PBEsol predicts that CaPtIn5 in P4/mmm has a D(E) averaged from about 0.2 eV below to about 0.2 eV above E_F of 0.347 states/eV per atom. HSE06 gives VRh in Cmmm, #65 a D(E) averaged from about 0.2 eV below to about 0.2 eV above E_F of 0.259 states/eV per atom and an average electron speed at the Fermi level of 5.130 10⁵ m/s. PBEsol predicts that Cd4PbS5 in I4/mmm, #139 has a D(E) averaged from about 0.2 eV below to about 0.2 eV above E_F of 0.080 states/eV per atom, a Voigt–Reuss–Hill shear modulus of 34.54 GPa, a modulus of elasticity (Hill average) of 89.80 GPa, a stiffness matrix element C11 of 112.9 GPa, a stiffness matrix element C12 of 61.36 GPa and a stiffness matrix element C13 of 45.08 GPa. LDA predicts that Sc2Ir in I4/mmm has a D(E) averaged from about 0.2 eV below to about 0.2 eV above E_F of 1.065 states/eV per atom and an average electron speed at the Fermi level of 2.909 10⁵ m/s. r2SCAN+rVV10 gives MgLaRhSi2 in I-4m2 a D(E) averaged from about 0.2 eV below to about 0.2 eV above E_F of 0.384 states/eV per atom. LDA predicts that Ti3In in I4/mmm has a D(E) averaged from about 0.2 eV below to about 0.2 eV above E_F of 0.970 states/eV per atom and an average electron speed at the Fermi level of 2.450 10⁵ m/s. PBEsol predicts that Au4Zn2Al in I4/mmm, #139 has a D(E) averaged from about 0.2 eV below to about 0.2 eV above E_F of 0.291 states/eV per atom. r2SCAN predicts that Pd3PtPb4 in Pm, #6 (cell parameters taken from Pd3PtSn4) has a D(E) averaged from about 0.2 eV below to about 0.2 eV above E_F of 0.281 states/eV per atom. r2SCAN+rVV10 predicts that La2Ni2O3N in Fmmm, #69 has a D(E) averaged from about 0.2 eV below to about 0.2 eV above E_F of 0.259 states/eV per atom, a spin polarization near E_F of -49.15 % and a maximum atom-resolved spin moment of 0.696 μ_B. HSE06 gives CGe2Si7 in R3m, #160 a D(E) averaged from about 0.2 eV below to about 0.2 eV above E_F of 0.022 states/eV per atom. WC gives PdNiGa2 in P4/mmm, #123 a D(E) averaged from about 0.2 eV below to about 0.2 eV above E_F of 0.446 states/eV per atom and an average electron speed at the Fermi level of 6.513 10⁵ m/s. optB88-vdW predicts that Co3Ge2 in R-3m has a D(E) averaged from about 0.2 eV below to about 0.2 eV above E_F of 1.234 states/eV per atom, a spin polarization near E_F of -51.06 % and a maximum atom-resolved spin moment of 0.390 μ_B. vdW-DF2 gives Fe in Fm-3m, #225 (at 5 gigapascals) (remark: doubtful) a D(E) averaged from about 0.2 eV below to about 0.2 eV above E_F of 1.868 states/eV per atom and an average electron speed at the Fermi level of 3.436 10⁵ m/s. r2SCAN+rVV10 predicts that Rh2CuGe in P4/mmm has a D(E) averaged from about 0.2 eV below to about 0.2 eV above E_F of 0.622 states/eV per atom and an average electron speed at the Fermi level of 2.952 10⁵ m/s. PBEsol predicts that Rh7Co in Fm-3m (remark: not the ground state) has a D(E) averaged from about 0.2 eV below to about 0.2 eV above E_F of 1.351 states/eV per atom, a spin polarization near E_F of 4.37 %, a Voigt–Reuss–Hill shear modulus of 163.6 GPa, a modulus of elasticity (Hill average) of 410.6 GPa, a stiffness matrix element C11 of 433.6 GPa and a stiffness matrix element C12 of 201.3 GPa. LDA+SOC predicts that Ta2NbMo3 in P4/mmm, #123 has a D(E) averaged from about 0.2 eV below to about 0.2 eV above E_F of 0.602 states/eV per atom. PBEsol gives BaZn3Si in I4mm a D(E) averaged from about 0.2 eV below to about 0.2 eV above E_F of 0.410 states/eV per atom, a Voigt–Reuss–Hill shear modulus of 38.32 GPa, a modulus of elasticity (Hill average) of 95.23 GPa, a stiffness matrix element C11 of 114.2 GPa, a stiffness matrix element C12 of 23.55 GPa and a stiffness matrix element C13 of 48.14 GPa. TPSS predicts that AuCu I has a D(E) averaged from about 0.2 eV below to about 0.2 eV above E_F of 0.300 states/eV per atom and an average electron speed at the Fermi level of 9.436 10⁵ m/s. PBEsol gives B3GaP4 in P3m1 a D(E) averaged from about 0.2 eV below to about 0.2 eV above E_F of 0.111 states/eV per atom. PBEsol predicts that TaZrC2 in Pmmn, #59 (cell parameters taken from TaNbC2) has a D(E) averaged from about 0.2 eV below to about 0.2 eV above E_F of 0.263 states/eV per atom. LDA gives TaV2 Laves phase in Fd-3m, #227 a D(E) averaged from about 0.2 eV below to about 0.2 eV above E_F of 1.416 states/eV per atom. r2SCAN+SOC predicts that MoSi2 in P4/mmm, #123 (cell parameters taken from FeSi2) has a D(E) averaged from about 0.2 eV below to about 0.2 eV above E_F of 0.595 states/eV per atom. SOGGA11 predicts that Pd2Cu3In3 in P-62m, #189 has a D(E) averaged from about 0.2 eV below to about 0.2 eV above E_F of 0.237 states/eV per atom. BLYP gives TaZrN in P4/nmm a D(E) averaged from about 0.2 eV below to about 0.2 eV above E_F of 0.683 states/eV per atom. HSE06 gives V2Pd in P4/nmm (at 6 GPa) a D(E) averaged from about 0.2 eV below to about 0.2 eV above E_F of 0.597 states/eV per atom. r2SCAN predicts that VPd in P4/mmm has a D(E) averaged from about 0.2 eV below to about 0.2 eV above E_F of 0.895 states/eV per atom and an average electron speed at the Fermi level of 3.966 10⁵ m/s. HISS predicts that HfAlSe in P4/nmm, #129 has a D(E) averaged from about 0.2 eV below to about 0.2 eV above E_F of 0.235 states/eV per atom. In experiments on Ni3Al (Pm-3m), the ordered moment is 0.075 μB (cubic Cu3Au type (L1_2), for Ni, magnetisation). WC predicts that γ′-Ni3Al in Pm-3m, #221 has a D(E) averaged from about 0.2 eV below to about 0.2 eV above E_F of 1.080 states/eV per atom, an average electron speed at the Fermi level of 2.173 10⁵ m/s, a spin polarization near E_F of -17.54 % and a maximum atom-resolved spin moment of 0.147 μ_B. HSE06 gives Co3Ga2Ge in Cmmm, #65 a D(E) averaged from about 0.2 eV below to about 0.2 eV above E_F of 0.278 states/eV per atom, a spin polarization near E_F of -4.55 % and a maximum atom-resolved spin moment of 1.032 μ_B. HISS gives TiP in Fm-3m (on the lattice of AlP) a D(E) averaged from about 0.2 eV below to about 0.2 eV above E_F of 0.518 states/eV per atom and an average electron speed at the Fermi level of 6.806 10⁵ m/s. revTPSS predicts that ordered Sn0.2Ge0.8 in R3m, #160 has a D(E) averaged from about 0.2 eV below to about 0.2 eV above E_F of 0.047 states/eV per atom. vdW-DF-cx gives ordered CaPd2Si0.5Ge0.5Sb in Amm2, #38 (cell parameters taken from Ca2Pd4SiGeAs2) a D(E) averaged from about 0.2 eV below to about 0.2 eV above E_F of 0.409 states/eV per atom.